DFT results

Experimentally, CsAu (Pm-3m) has an optical gap of 2.5 eV (strong excitonic absorption threshold, weaker absorption at lower energies, optical absorption). HSE06 gives hexagonal CsAu (cesium auride) [P6₃/mmc] a computed band gap of 0.0 eV.
Boltzmann equation in r²SCAN+rVV10 gives rhombohedral InSbTeSe₂ [R3m] (temperature: 300) a mean lattice thermal conductivity at 300 K by the Boltzmann equation in r2SCAN of 1.08 W/(m K), a lattice thermal conductivity in its worst direction at 300 K by the Boltzmann equation in r2SCAN of 0.48 W/(m K), a ratio of the best direction's lattice thermal conductivity to the worst's at 300 K by the Boltzmann equation in r2SCAN of 2.91, a mean width of the phonons, as a share of their frequency, at 300 K by the Boltzmann equation in r2SCAN of 4.81 % and a share of the lattice thermal conductivity that is tunnelling between modes at 300 K by the Boltzmann equation in r2SCAN of 12.24 %.
r²SCAN+D4 gives Pt3Te2 [R-3m] a shear modulus of 16 GPa and a Young's modulus of 44 GPa.
r²SCAN gives cubic calcium magnesium oxide CaMg₃O₄ [Pm3̄m] a bulk modulus of 148 GPa.
As measured, W0.5Mo0.5Se2 (monolayer, P63/mmc) has an optical gap of 1.63 eV (monolayer, 12 K, photoluminescence). DD-RSH-CAM with spin-orbit coupling predicts that orthorhombic ordered W₀.₅Mo₀.₅Se₂ [Pmma] has a computed band gap of 1.3 eV.
Measurements on SrMoO4 (I41/a) find a bulk modulus of 71 GPa (scheelite, powder, 300 K, high-pressure x-ray diffraction). r²SCAN+U predicts that tetragonal strontium molybdate has a bulk modulus of 73 GPa.
r²SCAN gives the (100) surface of TlPbZrTaO6 [Pmn21] a surface energy of 0.9 J/m².
r²SCAN predicts that TlCuZrSe3 [Cmcm] has a bulk modulus of 41 GPa.
derived from Berry phases for the Born charges (r²SCAN+U) gives monoclinic copper vanadium oxide Cu₅V₂O₁₀ [P2₁/c] a largest principal Born charge of V of 4.74 e.
G0W0 from r²SCAN (with r²SCAN's spin-orbit coupling added) predicts that monoclinic NbOI₃ (niobium oxytriiodide) [Cm] has a computed least direct gap by G0W0 with spin-orbit coupling of 2.53 eV and a computed excess of the least direct gap over the band gap by G0W0 with spin-orbit coupling of 0.09 eV.
r²SCAN+rVV10 predicts that monoclinic Si₃C₁₃ [P2] has a net moment of 0.0 μB per atom.
r²SCANh predicts that tetragonal zircon BVO has a net moment of 0.0 μB per atom.